Calculated properties

r2SCAN gives the (11-20) surface of WC-type MoN in P-6m2 (5.7 Å film) a density of states within about 0.2 eV of the Fermi level of 0.350 states/eV per atom.
MACE-MPA-0 (machine-learned potential) predicts that trigonal Sc2InGaO6 in P-3m1, No. 164 has an elastic constant C44 of 64.26 GPa, a Poisson's ratio (Hill average) of 0.370, a longitudinal speed of sound in a polycrystal of 6.457 km/s, a transverse speed of sound in a polycrystal of 2.929 km/s and an elastic Debye temperature of 422.5 K.
rVV10 gives monoclinic W2CrMoO12 in Cm, No. 8 a bulk modulus of 59 GPa.
GFN1-xTB (tight binding) gives monoclinic B8P3N5 in Cm, No. 8 a volume of 8 Å³/atom.
PBE gives tetragonal FeCoMnNi in P4mm, No. 99 a lattice constant a of 2.888 Å, a lattice constant c of 5.704 Å, a density of 7.973 g/cm³, a mean distance to the nearest neighbour of 2.475 Å and a shortest distance between two atoms of 2.451 Å.
PBEsol predicts that orthorhombic InGaP2(100) surface in Pmn2_1, No. 31 (t_film = 8.0 Å) has an ionization energy of 5.5 eV.
LDA gives cubic RuAg2(111) surface in Fm-3m, No. 225 (t_film = 7.2 Å) (remark: doubtful: it includes the strain energy of another functional's geometry) a surface energy of 1.1 J/m2.
WC predicts that a neutral Al vacancy (site 1 of 2) in NaLiAl2Se4 in C2221 (32-atom cell, from the pure elements) (remark: doubtful: it includes the strain energy of another functional's geometry) has a formation energy of 4.4 eV.
r2SCAN gives CuAl2-type Ta2Ni(101) surface (t_film = 7.7 Å) a work function of 4.4 eV.
PBE predicts that orthorhombic Sc4AlInN6(010) surface in Cmmm, No. 65 (t_film = 20.2 Å) has a surface energy of 1.0 J/m2.
PBEsol predicts that rock salt PbTe(001) surface in Fm-3m, No. 225 (t_film = 9.8 Å) has an electron affinity of 3.6 eV. As measured, PbTe (Fm-3m) has an electron affinity of 4.6 eV (photoemission).
SevenNet-0 (machine-learned potential) predicts that monoclinic CoPdSi2 in P2_1, No. 4 has a formation energy of -0.5 eV/atom.
PBEsol gives monoclinic Co2Pt3Ni(100) surface in C2/m, No. 12 (t_film = 6.5 Å) a net magnetic moment of 1.0 μB/atom.
vdW-DF gives orthorhombic YPb2VO6(010) surface in Amm2, No. 38 (t_film = 9.3 Å) an electron affinity of 3.6 eV.
LDA gives a hafnium atom occupying a scandium lattice site (HfSc) in rhombohedral ScBiO3 in R3c, No. 161 (1 in every 6 substituted) a calculated widest gap near the Fermi level of 2.899 eV and a calculated gap between filled and empty levels of 0.000 eV.
LDA predicts that the (001) surface of MnS2 in Pa-3 (5.5 Å film) has a net magnetic moment of 1.0 μB/atom.
LAK gives orthorhombic TiNbO4 in Cmmm, No. 65 (remark: doubtful) a density of states within about 0.4 eV of the Fermi level of 0.454 states/eV per atom.
PET-OMat-S (machine-learned potential) predicts that orthorhombic PdNi2 in Immm, No. 71 has a volume of 12 Å³/atom.
r2SCAN gives wurtzite GaSb in P63mc a calculated band gap of 0.4 eV. In the lab, GaSb (P63mc) shows a band gap of 0.84 eV (nanostructure, monochromated valence EELS onset).
PBE gives B1 MnO(001) surface (t_film = 8.9 Å) (remark: not the ground state) a density of states within about 0.2 eV of the Fermi level of 0.300 states/eV per atom, a spin polarisation near the Fermi level of 23.74 % and a largest spin moment on one atom of 4.393 μB.
r2SCAN predicts that tetragonal CoCuAl2 in P4/mmm, No. 123 has a formation energy of -0.4 eV/atom.
PBEsol predicts that monoclinic W3GeSi5 in Cm, No. 8 has a mean distance from W to its 10 nearest neighbours of 2.629 Å.
r2SCAN predicts that a boron atom occupying a nitrogen lattice site (BN) in orthorhombic Zr2CN in Pmmm, No. 47 (+3% biaxial strain in the (100) plane (cubic {110}), 1 in 8 substituted) has a substitution energy of 2.5 eV.
r2SCAN gives rhombohedral Ru4Ge3Si in R3, No. 146 a lattice constant a of 6.849 Å and a lattice constant c of 8.277 Å.
PBEsol predicts that a neutral carbon interstitial defect (C(i)) in tetragonal HfZn2Ge in P4/mmm, No. 123 (32-atom supercell) has a largest shift of a host atom of 0.095 Å.
SevenNet-0 (machine-learned potential) gives monoclinic In4Al3GaN8 in Pm, No. 6 a formation energy of -0.5 eV/atom.
WC predicts that trigonal TiS2 in P-3m1, No. 164 has a mean Fermi velocity of 3.467 10⁵ m/s.
PBEsol predicts that trigonal TiO2(10-11) surface in P3_121, No. 152 (t_film = 3.9 Å) has an ionization energy of 7.5 eV. In experiments on TiO2 (phase not stated), the ionisation energy is 7.3 eV.
rev-vdW-DF2 predicts that a neutral hydrogen interstitial defect (H(i)) in trigonal Te in P3_121, No. 152 (vs. pure elements, 27 atoms/cell) (remark: doubtful: it includes the strain energy of another functional's geometry) has a formation energy of 0.9 eV.
PBE gives Ag a density of states within about 0.4 eV of the Fermi level of 0.288 states/eV per atom, a shear modulus (Hill average) of 29.55 GPa, a Young's modulus (Hill average) of 80.21 GPa, an elastic constant C11 of 115.0 GPa, an elastic constant C12 of 82.86 GPa and an elastic constant C44 of 44.40 GPa. As measured, it has a shear modulus of 28 GPa (fcc), a Young's modulus of 78 GPa (approximate), a C11 of 124 GPa (single crystal, 300 K), a C12 of 93 GPa (cubic, single crystal, 298 K, adiabatic) and a C44 of 46.1 GPa (fcc, 298 K).
rev-vdW-DF2 predicts that a 2D form of trigonal WSTe in P-3m1, No. 164 (number of layers: 3) (remark: doubtful) has an electron affinity of 3.5 eV.
r2SCAN+rVV10 predicts that a 2D form of α-Bi2Se3 (number of layers: 3) has an electron affinity of 5.1 eV.